First-principles data

## In3Al3P2Sb4 in P3m1
MACE-MPA-0 (machine-learned potential) results
shear modulus (Hill average): 23.35 GPa
Young's modulus (Hill average): 61.13 GPa
elastic constant C11: 83.80 GPa
elastic constant C12: 41.43 GPa
elastic constant C13: 31.65 GPa
elastic constant C33: 103.1 GPa

## CaCuC2 in Amm2
HSE06 results
computed band gap: 0.0 eV

## Zr2RuGe in P21/m
PBEsol results
volume: 18 Å³/atom

## In5GaP6 in P-4m2
LDA results
formation energy: -0.2 eV/atom

## GeSi8C in R3m
GFN1-xTB (tight binding) results
volume: 20 Å³/atom

## CrAu4 in C2/m
HSE06 results
density of states within about 0.4 eV of the Fermi level: 0.254 states/eV per atom
largest spin moment on one atom: 4.109 μB
measured: CrAu4 (Au4X structure, I4/m): ordered moment = 3.2 μB (for Cr, literature magnetic measurement)

## beta-dimolybdenum nitride
PBEsol results
volume: 12 Å³/atom
measured: volume = 11.76 Å³/atom (diffraction)

## LaAu5F8 in I-4m2
HSE06 results
computed band gap: 1.7 eV

## HgGa4P4Te in R3m
LDA results
computed band gap: 0.0 eV

## Y3LuCo4 in Cm, under an applied pressure of 5 GPa
r2SCAN+SOC results
computed band gap: 0.0 eV

## half-Heusler ScPtSb
PBEsol results
volume: 21 Å³/atom

## LiTaOsSi in F-43m
PET-OMat-S (machine-learned potential) results
volume: 14 Å³/atom

## Ag5Cu3 in P4/mmm, [110] axis strained uniaxially by -1.5%
PBEsol results
volume: 15 Å³/atom

## ordered Cd0.75Zn0.25O in P-43m
HISS results
computed smallest direct gap: 2.029 eV
measured: Cd0.75Zn0.25O (alloy, Fm-3m): optical gap = 2.8 eV

## TaMo4VC3 in P3m1
PET-OMat-S (machine-learned potential) results
formation energy: -0.3 eV/atom

## ordered Ba0.5Ca0.5O in P63/mmc
HSE06 results
computed smallest direct gap: 4.562 eV
hole mass (harmonic mean over directions): 0.838 m_e
shear modulus (Hill average): 48.37 GPa
Young's modulus (Hill average): 123.2 GPa
elastic constant C11: 153.7 GPa
elastic constant C12: 65.63 GPa

## NaCaLaCl6 in P3
r2SCAN results
remark: doubtful
hole mass (harmonic mean over directions): 2.575 m_e

## MgHgSi2P4 in I-4
PBEsol results
mean electron effective mass: 0.26 m_e

## HfNbC in Pmn21
r2SCAN results
remark: doubtful
electron-phonon coupling constant λ: 0.390
electrons' mean free path at 300 K: 5.923 nm

## Sc2InN3 in P-3m1, -1.2% biaxial strain in the (0001) plane
PBEsol results
energy relative to the unstrained cell: 5.146 meV/atom
mean in-plane stress, positive in tension: -5.793 GPa

## Ti2CO in P4/mmm
MACE-MPA-0 (machine-learned potential) results
lowest optical phonon at the zone centre (negative if imaginary): 205.7 cm⁻¹

## AlB2As3 in I-4m2, under an applied pressure of 7.5 GPa
PET-OMat-S (machine-learned potential) results
mean lattice thermal conductivity at 300 K: 91.02 W/(m K)
lattice thermal conductivity across the c axis at 300 K: 109.3 W/(m K)
lattice thermal conductivity along the c axis at 300 K: 54.54 W/(m K)
mean lattice thermal conductivity at 300 K with a single isotope of each element: 92.44 W/(m K)

## Cd2Sc2O5 in R3m
LAK results
remark: doubtful: it includes the strain energy of another functional's geometry
formation energy: -2.7 eV/atom

## RbK4AuSb2 in R-3m
r2SCAN+D3(BJ) results
remark: doubtful: it includes the strain energy of another functional's geometry
formation energy: -0.6 eV/atom

## SnPtS3Te in Pm
HSE06+D3(BJ) results
volume: 21 Å³/atom

## BaScSe2F in P4/mmm
r2SCAN0+SOC results
computed smallest direct gap: 2.963 eV

## Mg2AgZn3 in R-3m
PET-OMat-S (machine-learned potential) results
remark: without LO-TO splitting
highest zone-center phonon frequency: 264 cm-1

## Ti3V3Al2C4 in P-3m1
r2SCAN+SOC results
computed band gap: 0.0 eV

## Tl2Ga2Se3Te in R3m, +2.4% biaxial strain in the (0001) plane, other dimensions held
PET-OMat-S+D3(BJ) (machine-learned potential) results
remark: without LO-TO splitting
highest zone-center phonon frequency: 265 cm-1

## KInS in Cmcm
PBEsol results
lowest optical phonon at the zone centre (negative if imaginary): 49.45 cm⁻¹

## La2NiCu3 in Pmm2
r2SCAN results
density of states within about 0.2 eV of the Fermi level: 0.695 states/eV per atom
Drude plasma energy (mean over directions): 4.541 eV
resistivity times mean free path, ρλ (mean over directions): 11.84 10⁻¹⁶ Ω m²

## TaIrCu in Imm2
r2SCAN+rVV10 results
density of states within about 0.2 eV of the Fermi level: 0.496 states/eV per atom
mean Fermi velocity: 4.891 10⁵ m/s